Crystal  Space group  System  Method  Remark  Result  observed
NiAl  R-3m  +1.6% (0001) biaxial strain, out-of-plane dimension fixed  PET-OMat-S (machine-learned potential)  -  lowest zone-center optical phonon frequency (negative if imaginary) 189.3 1/cm  -
Tl4Ga4S3Se5  P3m1  -1% biaxial strain in the (0001) plane  DFT (LDA)  -  cell volume per atom 24.8 Å^3/atom  -
TiOF  R-3m  -  DFT-PBEsol  -  magnetization M 0.33 Bohr magnetons per atom  -
MoNiSi2  Pmn21  -  PET-OMat-S (machine-learned potential)  -  heat of formation -0.30 eV atom⁻¹  -
Y2GaAlN4  P3m1  at p = 3 GPa  r2SCAN+rVV10  -  electron effective mass 0.20 m₀  -
Si2GeSn  R3m  -  rVV10  -  lowest zone-center optical phonon frequency (negative if imaginary) 60.48 1/cm  -
Al2PAs  R3m  at p = 3 GPa  DFT-PBEsol  -  lowest zone-center optical phonon frequency (negative if imaginary) 79.58 1/cm; mean clamped-ion dielectric constant 8.799; orientationally averaged refractive index in the long-wavelength limit 2.966; refractive index difference n_e − n_o 0.002  -
ZrWN2  P-3m1  -  DFT-r2SCAN  -  cell volume per atom 11.0 Å^3/atom  -
cubic InN  -  -  LAK  -  cell volume per atom 16.2 Å^3/atom  InN (P63mc): volume 15.39 Å³/atom (diffraction)
MoFeCo2P2  P-62m  [0001] axis strained uniaxially by +3%  DFT-PBE  -  mean strain normal to the load axis -0.784 %  -
HfZrCrN3  Imm2  -  DFT-PBEsol  doubtful  heat of formation -1.46 eV atom⁻¹  -
Sc2GaN3  Immm  -  DFT-HSE06  -  calculated minimum vertical band gap 2.861 eV  -